Computed values

DFT-PBEsol gives the (10-10) surface of ordered Ta0.5Nb0.5N in P-3m1, No. 164 (7.5 Å film) a surface energy of 2.41 J/m². DFT-PBEsol predicts that the (110) surface of MnFe2Ni intermetallic in Pmmm, No. 47 (4.1 Å film) has a work function of 4.31 eV. DFT (LDA) predicts that a sheet of 1T-TiSe2 in P-3m1 (2 layers) has a work function of 5.63 eV. DFT-r2SCAN predicts that Ti4PdPt3SnSi3 in R3m has a formation energy of -0.93 eV per atom. DFT-PBE predicts that the (11-20) surface of NiAuSn2 in P-3m1 (12.5 Å film) has a work function of 4.45 eV. DFT (LDA) predicts that a free-standing 2D crystal of 1T-platinum(IV) selenide in P-3m1, No. 164 (5 layers) has a density of states within about 0.2 eV of the Fermi level of 0.222 states/eV per atom. DFT-PBE gives TiSn2O6 (titanium tin oxide) in C222, No. 21 a volume of 22.4 Å³ per atom. DFT-PBEsol gives Mg2ZnSi2 (magnesium zinc silicide) in P2/c, No. 13 a lattice constant a of 5.537 Å, a lattice constant b of 4.969 Å, a lattice constant c of 7.246 Å, a density of 3.040 g/cm³, a mean distance to the nearest neighbour of 2.549 Å and a β of the conventional cell of 111.2 °. MS2 gives the (110) surface of cubic gallium monophosphide (5.8 Å film) an electron affinity of 4.98 eV. Measurements on it find an electron affinity of 3.74 eV ((110) face, photoemission ionisation energy less the band gap). HSE03 predicts that a neutral Te vacancy (6-fold site) in a sheet of Sc2SeTe2 (35-atom cell) (remark: doubtful) has an ionization energy of 5.10 eV. DFT-r2SCAN gives the Ge(Si) defect (next to 1 Mo, 5 Si and 4 W) in ordered W0.5Mo0.5Si2 in Cmme, No. 67 (12.5% Ge) a density of states within about 0.4 eV of the Fermi level of 0.101 states/eV per atom. DFT-PBEsol predicts that the (100) surface of HfNF in Pmn2_1, No. 31 (8.3 Å film) has an ionization energy of 4.38 eV. DFT (LDA) predicts that the neutral Ge(i) defect in hexagonal Ge2Bi2Te5 in P-3m1, No. 164 (36-atom cell) (remark: doubtful) has a net spin moment of the cell of 0.000 μB. PBEsol+D3 predicts that a free-standing 2D crystal of ordered InTe0.5Se0.5 in P6_3mc, No. 186 (2 layers) has a cleavage energy of 0.38 J/m². SevenNet-l3i5 (machine-learned potential) predicts that the neutral Vac(O) defect (site 3 of 4) in ordered Sn0.5Si0.5O2 in P2_1, No. 4 (24-atom cell, from the pure elements) has a formation energy of 3.38 eV. r2SCAN+D3(BJ)-ATM predicts that the (110) surface of body-centered cubic molybdenum (6.6 Å film) has a density of states within about 0.2 eV of the Fermi level of 0.919 states/eV per atom.